{"compound": "nickel (Ni)", "system": "AFM, alternating (111) planes", "method": "r2SCAN", "largest local spin magnetic moment μ_spin [μ_B]": 0.486, "experimental value": "Ni (Fm-3m): ordered moment = 0.6 μB (for Ni, reduced to saturation at 0 K)"}
{"compound": "Sr2LaCr3O8", "space_group": "P4/mmm", "method": "PBE+U", "net spin moment [μB/atom]": 0.0}
{"compound": "TaSi4C5", "space_group": "P3m1", "method": "PBEsol", "mean atomic volume [A^3/atom]": 11}
{"compound": "Cu2ZnGeTe4", "space_group": "I-42m", "system": "-1% biaxial strain in the (100) plane", "method": "r2SCAN", "lattice constant c [Å]": 11.87, "crystal density [g/cm³]": 5.972, "average distance from each atom to its closest neighbor [Å]": 2.572, "d_min(Te–first shell) [Å]": 2.546, "longest center-to-vertex distance in the Te coordination polyhedron [Å]": 2.660, "ε⊥ (normal to the (100) plane) [%]": 1.122, "experimental value": "unstrained Cu2ZnGeTe4 (stannite, I-42m): density = 6.067 g/cm³ (300 K, X-ray); unstrained Cu2ZnGeTe4 (I-42m): a = 5.999, c = 11.918 Å (powder X-ray diffraction)"}
{"compound": "NaLiS₂", "space_group": "#194", "method": "revTPSS", "CBM effective mass [m₀]": 0.41}
{"compound": "W₃MoSe₈", "space_group": "#44", "system": "under uniaxial strain of +3% in the [001] direction, other dimensions fixed", "method": "rVV10", "hole effective mass mh* harmonically averaged over directions [m₀]": 0.870, "strain energy per atom [meV atom⁻¹]": 9.520, "uniaxial normal stress (compression negative) [GPa]": 4.648}
{"compound": "CoPd", "space_group": "#187", "method": "PBEsol", "mean atomic volume [A^3/atom]": 13}
{"compound": "IrPtCo2Cu2", "space_group": "P3m1", "method": "AM05", "net spin moment [μB/atom]": 0.7}
{"compound": "PbSnSSe", "space_group": "Pmm2", "method": "PET-OMat-S (machine-learned potential)", "lowest ω_opt(Γ) (< 0 if imaginary) [cm^-1]": -110.1}
{"compound": "Sc2TaNbN4", "space_group": "P3m1", "system": "at 5 GPa", "method": "PET-MAD-S 1.6 (machine-learned potential)", "mean atomic volume [A^3/atom]": 11}
{"compound": "K₃Na₂Br₅", "space_group": "#139", "method": "PET-MAD-S 1.6 (machine-learned potential)", "lowest ω_opt(Γ) (< 0 if imaginary) [cm^-1]": 28.65}
{"compound": "Li₇TaO₆", "space_group": "#146", "system": "+1.5% [0001] uniaxial strain", "method": "LDA", "average strain perpendicular to the loading direction [%]": -0.424}
{"compound": "SnGe", "space_group": "#44", "method": "r2SCAN", "mean atomic volume [A^3/atom]": 29}
{"compound": "perovskite RbMnF3", "space_group": "Pm-3m", "system": "+1% biaxial strain in the (001) plane", "method": "PBEsol", "remark": "doubtful", "hole effective mass mh* harmonically averaged over directions [m₀]": 2.888}
{"compound": "SnTi₃C₂Ge₂", "space_group": "#156", "method": "PBE", "mean atomic volume [A^3/atom]": 18}
{"compound": "CoNiCuSn", "space_group": "#11", "system": "+1.5% [001] uniaxial strain", "method": "PBE", "mean atomic volume [A^3/atom]": 14}
{"compound": "germanium(II) sulfide (GeS)", "space_group": "#216", "method": "r2SCAN", "enthalpy of formation [eV atom⁻¹]": 0.2, "experimental value": "GeS (orthorhombic, Pnma): formation enthalpy = -69 kJ/mol"}
{"compound": "Bi₂Sb₂STe₅", "space_group": "#6", "method": "PBE+D3(BJ)", "mean atomic volume [A^3/atom]": 31}
{"compound": "Pb₃HfZrTiO₉", "space_group": "#156", "system": "+1% equibiaxial strain in (0001)", "method": "r2SCAN", "mean atomic volume [A^3/atom]": 14}
{"compound": "hafnium(IV) carbide (HfC)", "space_group": "#225", "system": "fixed TiC cell", "method": "AM05", "remark": "without LO-TO splitting", "highest phonon wavenumber at q = 0 (without LO–TO splitting) [cm^-1]": 652}
{"compound": "NaLaZr2O6", "space_group": "Pmma", "system": "+3.6% biaxial strain in the (010) plane", "method": "HSE06@PBE", "calculated band gap [eV]": 5.3}
{"compound": "AlBP₂", "space_group": "#187", "method": "HSEsol", "calculated lowest direct bandgap [eV]": 0.600}
{"compound": "InGaAlP₃", "space_group": "#186", "method": "PBEsol", "enthalpy of formation [eV atom⁻¹]": -0.4}
{"compound": "bismuth iron oxide (BiFeO₃)", "space_group": "#161", "system": "-0.5% equibiaxial strain in (0001)", "method": "PBEsol", "remark": "not the ground state", "mean atomic volume [A^3/atom]": 11, "experimental value": "unstrained BiFeO3 (R3c): volume = 12.36 Å³/atom (296 K, diffraction)"}